Calculated properties

Within PBEsol+D3, famatinite Cu3SbS4 (space group I-42m) (+0.5% uniaxial strain along [001]) is found to have a density of states within about 0.2 eV of the Fermi level of 0.208 states/eV per atom.
InAl<sub>3</sub>N<sub>3</sub>As (space group P3m1, trigonal) was studied in DFT-PBEsol, where its density of states within about 0.2 eV of the Fermi level equals 0.139 states/eV per atom.
the Ca-Rh compound Ca<sub>8</sub>Rh (space group Fm-3m, cubic) was studied in DFT (LDA) (remark: doubtful), where its density of states within about 0.2 eV of the Fermi level equals 0.659 states/eV per atom.
the W-Pt-Ni compound W<sub>2</sub>Pt<sub>4</sub>Ni<sub>3</sub> (space group C2/m, monoclinic) (-1.2% uniaxial strain along [100]) was studied in DFT-PBEsol, where its density of states within about 0.2 eV of the Fermi level equals 0.463 states/eV per atom, its energy relative to the unstrained cell equals 1.910 meV/atom and its uniaxial stress, positive in tension equals -3.709 GPa.
Mg<sub>2</sub>Ti<sub>4</sub>CN (space group P-3m1, trigonal) (-1% uniaxial strain along [0001]) was studied in DFT-PBEsol, where its density of states within about 0.2 eV of the Fermi level equals 0.707 states/eV per atom, its energy relative to the unstrained cell equals 0.921 meV/atom and its uniaxial stress, positive in tension equals -1.980 GPa.
the Ta-Cu compound TaCu (space group P2<sub>1</sub>/m, monoclinic) (on the lattice of TaRh) was studied in DFT-PBEsol, where its density of states within about 0.2 eV of the Fermi level equals 0.843 states/eV per atom, its mean Fermi velocity equals 3.722 10⁵ m/s, its shear modulus (Hill average) equals 43.61 GPa, its Young's modulus (Hill average) equals 119.0 GPa, its Poisson's ratio (Hill average) equals 0.364 and its longitudinal speed of sound in a polycrystal equals 3.948 km/s.
fct CoPt (+1.5% biaxial strain in the (001) plane) was studied in DFT (LDA), where its density of states within about 0.2 eV of the Fermi level equals 1.203 states/eV per atom, its mean Fermi velocity equals 3.793 10⁵ m/s, its spin polarisation near the Fermi level equals -54.32 %, its largest spin moment on one atom equals 1.742 μB, its orbital moment of the most magnetic element equals 0.091 μB and its energy relative to the unstrained cell equals 7.355 meV/atom. When CoPt (P4/mmm) is measured, the ordered moment is 1.7 μB (for Co, on a powder).
SrCaN4 (space group C2) (at 8 GPa) was studied in r²SCAN+rVV10, where its density of states within about 0.2 eV of the Fermi level equals 0.391 states/eV per atom.
the Co-Al compound Co<sub>3</sub>Al<sub>4</sub> (space group I4/mmm, tetragonal) was studied in SOGGA, where its density of states within about 0.2 eV of the Fermi level equals 0.669 states/eV per atom, its spin polarisation near the Fermi level equals -33.83 % and its largest spin moment on one atom equals 1.001 μB.
Within SCAN, hafnium ruthenium titanium nitride (HfRu<sub>2</sub>TiN<sub>2</sub>) (space group Pm, monoclinic) (on the lattice of HfZr2TiN2) is found to have a density of states within about 0.2 eV of the Fermi level of 0.232 states/eV per atom.
Y<sub>2</sub>Ga<sub>2</sub>Ge<sub>2</sub>N (space group I4/mmm, tetragonal) (at 2.5 GPa) was studied in DFT (r2SCAN), where its density of states within about 0.2 eV of the Fermi level equals 0.326 states/eV per atom.
the Ti-Fe-Zn compound TiFe<sub>4</sub>Zn (space group F-43m, cubic) (-0.8% biaxial strain in the (110) plane) was studied in DFT-PBEsol (remark: doubtful), where its density of states within about 0.2 eV of the Fermi level equals 0.645 states/eV per atom, its spin polarisation near the Fermi level equals 11.67 %, its largest spin moment on one atom equals 1.570 μB, its energy relative to the unstrained cell equals 2.056 meV/atom and its mean in-plane stress, positive in tension equals -3.013 GPa.
Within DFT-PBEsol, the Ca-Mg-Hg-Ga compound Ca<sub>2</sub>MgHg<sub>4</sub>Ga<sub>3</sub> (space group P-4m2, tetragonal) (on the lattice of Ca2MgAu4Ga3) is found to have a density of states within about 0.2 eV of the Fermi level of 0.383 states/eV per atom.
A15 Ta<sub>3</sub>Sn (at 2 GPa) was studied in DFT (r2SCAN), where its density of states within about 0.2 eV of the Fermi level equals 1.057 states/eV per atom.
Pt3Ge (space group I4/mcm) (at 6 GPa) was studied in DFT-PBEsol (remark: doubtful: the average over energy may be far from the value at the Fermi level itself, and can even change the other way), where its density of states within about 0.2 eV of the Fermi level equals 0.241 states/eV per atom.
Ni3Sn4 (space group C2/m) (+1.5% shear strain between [001] and [010]) was studied in DFT-PBEsol, where its density of states within about 0.2 eV of the Fermi level equals 0.403 states/eV per atom, its energy relative to the unstrained cell equals 0.753 meV/atom and its shear stress equals 0.931 GPa.
Within vdW-DF3-opt2, iron aluminum silicide (FeAlSi<sub>2</sub>) (space group Cmcm, orthorhombic) (+1.5% uniaxial strain along [001]) is found to have a density of states within about 0.2 eV of the Fermi level of 0.363 states/eV per atom.
Within HLE17, the Sr-Ni-Cu-Au compound SrNiCuAu (space group Pm, monoclinic) (+1% biaxial strain in the (100) plane, other dimensions held) is found to have a density of states within about 0.2 eV of the Fermi level of 0.422 states/eV per atom.
the Pd-Cu-In compound PdCu<sub>2</sub>In<sub>2</sub> (space group R-3m, rhombohedral) was studied in HSE03, where its density of states within about 0.2 eV of the Fermi level equals 0.239 states/eV per atom.
the Ir-Pd compound Ir<sub>3</sub>Pd (space group Pmmn, orthorhombic) was studied in PBEsol+SOC, where its density of states within about 0.2 eV of the Fermi level equals 1.432 states/eV per atom.
Within DFT (r2SCAN), La2PdCuSb2O2 (space group P-4m2) is found to have a density of states within about 0.2 eV of the Fermi level of 0.428 states/eV per atom.
calcium chromium oxide (Ca<sub>2</sub>Cr<sub>2</sub>O<sub>5</sub>) (space group P4/mmm, tetragonal) was studied in OFR2 (remark: not the ground state), where its density of states within about 0.2 eV of the Fermi level equals 0.514 states/eV per atom, its spin polarisation near the Fermi level equals 98.32 % and its largest spin moment on one atom equals 2.685 μB.
Mn2Co3Sn (space group P-3m1) (on the lattice of Mn2Co3Ge) was studied in DFT-PBEsol, where its density of states within about 0.2 eV of the Fermi level equals 0.294 states/eV per atom, its spin polarisation near the Fermi level equals 98.87 % and its largest spin moment on one atom equals 2.859 μB.
Within DFT (r2SCAN), NiCu4Al5 (space group P3m1) is found to have a density of states within about 0.2 eV of the Fermi level of 0.353 states/eV per atom.